DFT results

crystal, symmetry, case, theory, remark, result, observed
Ta5NbC6, Pmmm, -, RPBE, -, density of states within about 0.4 eV of the Fermi energy 0.311 states/eV per atom, -
PtNi3Si4, Pm, +1.5% biaxial strain in the (001) plane, GGA-PBEsol, -, calculated band-gap energy 0.00 eV, -
Al1 C2 Cu1 O6, "R-3, No. 148", -, HSE, -, calculated band-gap energy 3.42 eV, -
titanium tantalum germanide TiTaGe₂, "Cmmm, No. 65", -, revPBE, -, calculated band-gap energy 0.00 eV, -
scacchite (MnCl₂), -, -, vdW-DF-C09, not the ground state, volume per atom 21.6 A^3/atom, -
Ge1 Hg1 Li4 O4, "C2/m, No. 12", -, SCAN, -, density of states within about 0.2 eV of the Fermi energy 0.156 states/eV per atom, -
ThCr2Si2-type LaCo₂P₂, -, -, WC, -, total magnetic moment per atom 0.18 Bohr magnetons per atom, "net moment = 0.184 μB/atom (at 2 K, from Arrott plots of the magnetisation, on a single crystal)"
TiZrGe2, P-6m2, -, GGA-PBE, -, density of states at the Fermi energy 0.868 states/eV per atom; avg. Fermi velocity vF 3.558 10⁵ m/s, -